First-principles data

Task: estimate the DFT-PBE result for MgZn2O3 [P63mc].
Answer: lattice constant a 3.292 Å and c-axis length 15.71 Å

Q: What does DFT-PBE give for TiSiC2 [P63mc]?
A: The lattice constant a is 3.193 Å, the c-axis length is 10.72 Å, the mass density is 3.507 g/cm³, the average nearest-neighbor distance is 1.940 Å and the minimum interatomic distance is 1.912 Å.

Task: estimate the DFT (LDA) result for Al substituting for Ge in α-quartz GeO2 [P3221] (11.1% Al).
Answer: lattice constant a 4.927 Å, c-axis length 5.613 Å, ⟨d_NN⟩ (dopant site, 4-fold coordination) 1.751 Å and volumetric strain based on volume per atom 0.541 %

Task: estimate the DFT-PBE result for Pb2HfNbO6 [P4/mmm].
Answer: lattice constant a 4.120 Å, c-axis length 8.234 Å, mass density 9.287 g/cm³, average nearest-neighbor distance 2.218 Å and average bond length from Nb to its 6 closest atoms 2.047 Å

Q: What does DFT-PBEsol give for cubic AlSc3N [Pm-3m, no. 221]?
A: The lattice constant a is 4.368 Å.
In experiments on it, a = 4.4 Å (cubic).

Task: estimate the DFT-r2SCAN result for Cu substituting for Pd in Ba2Pd4BiAs3 [I4mm] (12.5% Cu).
Answer: lattice constant a 6.212 Å, c-axis length 12.26 Å, ⟨d_NN⟩ (dopant site, 4-fold coordination) 2.563 Å and volumetric strain based on volume per atom -0.659 %

Task: estimate the DFT-PBEsol result for violarite (Ni2FeS4) [Fd-3m, no. 227].
Answer: lattice constant a 9.245 Å, mass density 5.068 g/cm³, average nearest-neighbor distance 2.135 Å and average bond length from Fe to its 4 closest atoms 2.084 Å
In the lab, it shows a = 9.464 Å (violarite, spinel type, 298 K, X-ray diffraction) and a density of 4.8 g/cm³ (violarite).

Q: What does DFT-PBEsol give for F substituting for O (site 1 of 3) in HfTi3O8 [C222] (1 in 24)?
A: The lattice constant a is 5.441 Å, the b-axis length is 9.747 Å, the c-axis length is 5.451 Å, the ⟨d_NN⟩ (dopant site, 3-fold coordination) is 2.169 Å and the volumetric strain based on volume per atom is 0.569 %.

Q: What does DFT (LDA) give for anatase-type SnO2 [I41/amd]?
A: The lattice constant a is 3.979 Å and the c-axis length is 10.21 Å.

Task: estimate the DFT-PBEsol result for a Cl dopant on a Te site (next to 1 Hg and 3 Zn) in trigonal ordered Hg0.5Zn0.5Te [P3m1, no. 156] (substituted fraction x = 1/18).
Answer: lattice constant a 4.512 Å, c-axis length 7.286 Å, ⟨d_NN⟩ (dopant site, 4-fold coordination) 3.093 Å and volumetric strain based on volume per atom 1.795 %

Task: estimate the DFT-PBE result for a F dopant on a H site (6-fold site) in monoclinic ordered Hf0.5Zr0.5H2 [C2/m, no. 12] (F doping level: 6.25%).
Answer: lattice constant a 5.760 Å, b-axis length 3.518 Å, c-axis length 5.657 Å, ⟨d_NN⟩ (dopant site, 6-fold coordination) 2.217 Å and volumetric strain based on volume per atom 3.501 %

Q: What does DFT-PBE give for a Hg dopant on an In site (site 6 of 6) in monoclinic In6P5Sb [Pm, no. 6] (substituted fraction x = 1/12)?
A: The lattice constant a is 7.467 Å, the b-axis length is 4.228 Å, the c-axis length is 10.58 Å, the ⟨d_NN⟩ (dopant site, 4-fold coordination) is 2.589 Å and the volumetric strain based on volume per atom is -0.575 %.

Q: What does DFT-PBE give for TiNbO4 [P-421m]?
A: The lattice constant a is 4.766 Å, the c-axis length is 6.021 Å, the mass density is 4.973 g/cm³, the average nearest-neighbor distance is 2.003 Å and the minimum interatomic distance is 1.992 Å.

Q: What does DFT-r2SCAN give for rhombohedral TiNb2HfSi4 [R3m, no. 160]?
A: The lattice constant a is 3.660 Å and the c-axis length is 35.87 Å.

Q: What does DFT-PBE give for monoclinic ordered Si2.5Ge0.5C2 [Cm, no. 8]?
A: The lattice constant a is 10.85 Å, the b-axis length is 3.187 Å and the c-axis length is 8.067 Å.

Q: What does DFT-r2SCAN give for SrC2-II [C2/c, no. 15]?
A: The lattice constant a is 7.048 Å, the b-axis length is 4.461 Å and the c-axis length is 7.716 Å.
When it is measured, a = 7.045, b = 4.468, c = 7.684 Å (powder X-ray diffraction, on the paper's own axes).